Calculated properties

We ran OFR2 on rhombohedral ThBi [R3̄m] ([0001] axis strained by +2%, remaining dimensions unchanged) and found that its calculated E_gap is 0.00 eV.

When orthorhombic ZnGaSnBi₃ [Imm2] is calculated with r2SCAN, the DOS near E_F (about ±0.2 eV) is 0.106 states/eV per atom, the polycrystalline shear modulus in the Voigt-Reuss-Hill approximation is 19.16 GPa, the Hill Young's modulus E_H is 49.67 GPa, the VRH Poisson's ratio is 0.296, the polycrystalline P-wave velocity is 3.034 km s⁻¹ and the transverse elastic wave velocity in the polycrystal is 1.633 km s⁻¹.

We ran r2SCAN+rVV10 on monoclinic OsSe₂Br₁₂ [C2/m] and found that its cell length a is 14.02 Å, its b-axis length is 11.11 Å, its unit cell dimension c is 6.432 Å, its ρ is 4.747 g/cm3, its mean nearest-neighbor separation is 2.424 Å and its β angle of the conventional unit cell is 114.1 degrees. In experiments on it, a = 14.046, b = 11.054, c = 6.503 Å (X-ray powder diffraction, on the paper's own axes).

We ran optB88-vdW on rhombohedral TiW₂Mo₄Al [R3̄m] (R3̄m ordering, 100% unlike pairs) and found that its DOS near E_F (about ±0.4 eV) is 0.809 states/eV per atom.

When cubic Mg₂In₆N [Fm3̄m] is calculated with PET-MAD-S 1.6 (machine-learned potential), the volume per atom is 22.7 A^3/atom.

We ran HSE06 on monoclinic Y₃ScGa₂Se₆ [Cm] (biaxially strained by -0.8% in the (100) plane) and found that its calculated E_gap is 0.00 eV.

We ran rVV10 on C12H9NOS2 [P21/c] (at 2 GPa) (remark: doubtful: the cell isn't fully relaxed) and found that its reciprocal of the direction-averaged inverse hole effective mass is 1.475 m₀.

We ran rev-vdW-DF2 on HfSn2SSe5 [P3m1] (+1.5% uniaxial strain along [1-100], other dimensions held) and found that its reciprocal of the direction-averaged inverse hole effective mass is 0.717 m₀, its strain energy per atom is 1.826 meV/atom and its applied uniaxial stress (σ > 0 for tension) is 1.579 GPa.

We ran MS-PBEl on hexagonal Mg₂AgAl [P6₃/mmc] and found that its formation energy per atom is -0.13 eV per atom.

When trigonal In₂Ga₃Al₃As₈ [P3m1] (P3m1 ordering, 20% unlike pairs) is calculated with HSE06, the calculated minimum vertical band gap is 1.149 eV.

We ran WC on tetragonal Mn₂NiIn₃ [P4/mmm] and found that its DOS near E_F (about ±0.2 eV) is 0.654 states/eV per atom, its spin polarisation near the Fermi level is -11.39 % and its maximum site-projected spin moment is 3.005 Bohr magnetons.

We ran LDA on SiC [P3m1] and found that its reciprocal of the direction-averaged inverse hole effective mass is 0.584 m₀ and its optical transition energy (median) is 7.312 eV. In the lab, SiC (phase not stated) shows a hole mass of 1 m_e (mean value).